{"formula": "NaBa3Nb2O9", "sg": "P-3m1", "case": "substitutional F on the O site (FO) (next to 2 Nb), site fraction 1/18", "xc": "SG4", "electronic density of states near the Fermi level (within about 0.4 eV) [states/eV per atom]": 0.443}
{"formula": "ZnTe", "sg": "Pmmn", "xc": "PBEsol", "average volume per atom [Å³ per atom]": 30.3, "experiment": "ZnTe (F-43m): volume = 28.22 Å³/atom (diffraction)"}
{"formula": "Hf6RuGa2", "sg": "P-62m", "case": "neutral Hf on the Ga site (HfGa), 27-atom host supercell", "xc": "r²SCAN", "electronic density of states near the Fermi level (within about 0.4 eV) [states/eV per atom]": 0.887}
{"formula": "Ba3Al2O6", "sg": "I4/mmm", "xc": "r²SCAN", "unit-cell parameter a [Å]": 3.862, "c lattice constant [Å]": 21.78, "density ρ [g/cc]": 5.743, "⟨dNN⟩ [Å]": 2.112, "average nearest-neighbor distance around Al (CN = 5) [Å]": 1.932}
{"formula": "BaTiO3", "sg": "Pm", "case": "neutral Ba vacancy, 30-atom cell, from the pure elements", "xc": "r²SCAN", "ΔEf [eV]": 9.91}
{"formula": "NaMnSi2O6", "sg": "C2/c", "case": "neutral Na vacancy (VNa), 40-atom host supercell", "xc": "r²SCAN+rVV10", "remark": "doubtful", "computed largest gap near EF [eV]": 0.670}
{"formula": "Sc4Zn", "sg": "I4/mmm", "case": "substitutional Li on the Zn site (LiZn), site fraction 1/5", "xc": "r²SCAN", "substitution energy [eV]": 1.08}
{"formula": "hcp Sn", "sg": "P63/mmc", "case": "(11-20) surface, 10.1 Å film", "xc": "vdW-DF2", "remark": "doubtful: it includes the strain energy of another functional's geometry", "E_surf [J/m^2]": 0.36, "experiment": "Sn (I41/amd): mean surface energy = 0.673 J/m² (at melting point, in vacuum, zero creep)"}
{"formula": "(101)-oriented Rb2TeBr6 surface", "sg": "I4/m", "case": "film 12.4 angstroms in thickness", "xc": "HSE06", "⟨dNN⟩ [Å]": 2.893, "distance between the top and bottom atomic planes of the slab [Å]": 9.482, "shortest interatomic distance [Å]": 2.682}
{"formula": "SrRu2Ge2", "sg": "I4/mmm", "xc": "PBEsol", "remark": "doubtful: it relaxed to a cell whose proportions differ from the given one's by over 8%", "average volume per atom [Å³ per atom]": 18.7}
{"formula": "(110)-oriented Fe4Ge surface", "sg": "I4/m", "case": "film 8.7 angstroms in thickness", "xc": "PBEsol", "computed electronic band gap [eV]": 0.00}
{"formula": "(100)-oriented MgHf2In3 surface", "sg": "Cmmm", "case": "film 6.2 angstroms in thickness", "xc": "HSE06", "computed electronic band gap [eV]": 0.00}
{"formula": "La2Au3Al4Si2", "sg": "Cmmm", "case": "neutral B at an interstitial site (B_i), 33-atom cell, chemical potentials of the pure elements", "xc": "PBEsol", "ΔEf [eV]": 1.69}
{"formula": "ordered In0.8Ga0.2As", "sg": "I-4m2", "xc": "MACE-MPA-0 (machine-learned potential)", "remark": "without LO-TO splitting", "top zone-centre optical mode [cm-1]": 227, "experiment": "In0.8Ga0.2As (alloy, F-43m): highest zone-centre phonon = 250 cm⁻¹ (far-infrared reflectivity)"}
{"formula": "ordered MgSn0.5Si0.5N2", "sg": "I-4", "case": "substitutional Sb on the Si site (SbSi), 1-in-4 doping, with -1.5% equibiaxial strain parallel to (001)", "xc": "PBEsol", "substitution energy [eV]": 5.31}
{"formula": "(10-11)-oriented MnSn surface", "sg": "P6/mmm", "case": "film 4.2 angstroms in thickness", "xc": "PBEsol+SOC", "electron work function [eV]": 4.05}
{"formula": "KTlCl4", "sg": "I41/a", "case": "(001) surface, 11.3 Å film", "xc": "HSE06", "computed electronic band gap [eV]": 4.06}
{"formula": "BeP2", "sg": "C2/c", "case": "Sc substituting for Be (site 2 of 2), 1 in 8", "xc": "HSE06", "remark": "doubtful: it includes the strain energy of another functional's geometry", "substitution energy [eV]": 1.52}
{"formula": "Na2ScCrSe4", "sg": "P2/m", "xc": "rMS-RPBEl", "largest atomic spin magnetic moment [μB]": 3.105}
{"formula": "LaY3S6", "sg": "P21/m", "case": "(010) surface, 4.0 Å film", "xc": "SG4", "remark": "doubtful: it includes the strain energy of another functional's geometry", "E_surf [J/m^2]": 0.53}
{"formula": "LiMnO4", "sg": "Cmcm", "case": "substitutional Cr on the Mn site (CrMn), 25% Cr-doped", "xc": "DD-PBE0", "computed largest gap near EF [eV]": 3.342, "computed HOMO-LUMO gap [eV]": 3.342, "net μ_spin per cell [μB]": 1, "largest atomic spin magnetic moment [μB]": 0.570}
{"formula": "(010)-oriented In2B2PAs3 surface", "sg": "Cm", "case": "film 9.3 angstroms in thickness", "xc": "LDA", "IP [eV]": 4.54}
{"formula": "Zn7S5Te2", "sg": "Cm", "case": "neutral Zn-on-Te antisite (site 1 of 2), 28-atom cell", "xc": "HISS", "computed largest gap near EF [eV]": 1.113, "computed HOMO-LUMO gap [eV]": 1.113}
{"formula": "1T-NbSe2", "sg": "P-3m1", "case": "Sc substituting for Nb, 25% Sc", "xc": "PBEsol+DMFT", "largest lasting magnetic moment of any d shell in the paramagnetic regime [μB]": 0.124, "maximum instantaneous local moment of a d shell [μB]": 1.692}